DFT results

DFT-PBEsol predicts that a sheet of In2SbBr (on the lattice of In2SbCl) has an electron band mass of 0.36 mₑ.
DFT-PBE predicts that the lithium niobium sulfide Li<sub>3</sub>NbS<sub>4</sub> (space group P-43m) (+2.25% (001) biaxial strain) (remark: doubtful) has an electron band mass of 2.06 mₑ.
DFT-PBE predicts that ordered Rb<sub>0.5</sub>K<sub>0.5</sub>MgF<sub>3</sub> (space group Fm-3m) has an electron band mass of 0.50 mₑ.
r2SCAN+D3(BJ)-ATM predicts that the lanthanum yttrium aluminum oxide LaYAl<sub>2</sub>O<sub>6</sub> (space group P4/mmm) has an electron band mass of 0.52 mₑ.
DFT-r2SCAN gives ordered ZnSn<sub>0.5</sub>Si<sub>0.25</sub>Ge<sub>0.25</sub>N<sub>2</sub> (space group P1) (-1% (001) biaxial strain) an electron band mass of 0.17 mₑ.
DFT (LDA) gives ZrGeO<sub>4</sub> (space group P-4m2) an electron band mass of 0.26 mₑ.
r2SCAN+D3(BJ) predicts that CsKTeCl<sub>6</sub> (space group F-43m) ((111)-plane biaxial strain: +4.5%, cell clamped out of plane) (remark: doubtful) has an electron band mass of 0.78 mₑ.
DFT-PBE gives YScInN3 (space group P3m1) an electron band mass of 0.47 mₑ.
GFN1-xTB (tight binding) predicts that brookite TiO<sub>2</sub> (space group Pbca) (-0.5% (001) biaxial strain) (remark: doubtful) has an electron band mass of 2.78 mₑ. In the lab, unstrained TiO2 (anatase, I41/amd) shows an electron mass of 1 m_e (single crystal).
DFT-PBE gives ordered K<sub>0.5</sub>Li<sub>0.5</sub>O<sub>4</sub>I (space group R-3m) (under 5 GPa) an electron band mass of 0.41 mₑ.
DFT-PBEsol gives ordered Ga<sub>0.375</sub>Al<sub>0.625</sub>N (space group Cm) an electron band mass of 0.26 mₑ.
r2SCAN+rVV10 gives ordered In<sub>0.5</sub>Sc<sub>0.25</sub>Al<sub>0.25</sub>N (space group Cm) (uniaxially strained by +2% along [100], zero transverse strain) an electron band mass of 0.20 mₑ.
DFT (LDA) gives the lithium strontium niobium oxide Li<sub>2</sub>SrNb<sub>2</sub>O<sub>7</sub> (space group I4/mmm) (uniaxially strained by +1.5% along [001], zero transverse strain) an electron band mass of 0.40 mₑ.
DFT-PBEsol gives the cesium sulfide Cs<sub>2</sub>S<sub>3</sub> (space group Cmc2<sub>1</sub>) (+3.6% [010]/[001] shear strain) an electron band mass of 0.65 mₑ.
DFT-PBEsol predicts that SnSi<sub>2</sub>C<sub>3</sub> (space group P3m1) has an electron band mass of 0.37 mₑ.
DFT-PBEsol predicts that LaYSc2O6 (space group P-3m1) (+5.4% shear strain between [11-20] and [0001]) has an electron band mass of 0.95 mₑ.
WC predicts that the lead mercury sulfide PbHgS<sub>2</sub> (space group P3m1) (remark: doubtful) has an electron band mass of 0.22 mₑ.
DFT (LDA) predicts that cubic GaN ((110)-plane biaxial strain: +3%, cell clamped out of plane) has an electron band mass of 0.13 mₑ. Measurements on unstrained GaN (zincblende, F-43m) find an electron mass of 0.15 m_e.
DFT-PBE predicts that MgGeO3 (space group I4/mcm) has an electron band mass of 0.29 mₑ.
r2SCAN+D3(BJ) predicts that Ta<sub>2</sub>NbAsO<sub>10</sub> (space group Amm2) has an electron band mass of 1.79 mₑ.
DFT (LDA) predicts that ordered Mg<sub>0.25</sub>Zn<sub>0.75</sub>S<sub>0.25</sub>Se<sub>0.75</sub> (space group Pm) ((001)-plane biaxial strain: +2%, cell clamped out of plane) has an electron band mass of 0.12 mₑ.
DFT-PBEsol predicts that Rb<sub>2</sub>N<sub>2</sub>O<sub>3</sub>Se<sub>2</sub>S (space group Pm) ((001)-plane biaxial strain: +1.6%, cell clamped out of plane) (remark: doubtful) has an electron band mass of 1.29 mₑ.
DFT-PBEsol gives ordered In<sub>0.5</sub>Al<sub>0.5</sub>BP<sub>2</sub> (space group Amm2) (remark: doubtful: the k-points may have missed a band edge, or a crossing of bands) an electron band mass of 0.51 mₑ.
DFT-PBEsol predicts that tetragonal SrTiO<sub>3</sub> (space group I4/mcm) (+3% [110]/[001] shear strain) has an electron band mass of 0.60 mₑ. In the lab, unstrained SrTiO3 (I4/mcm) shows an electron mass of 1.5 m_e (single crystal, quantum oscillations).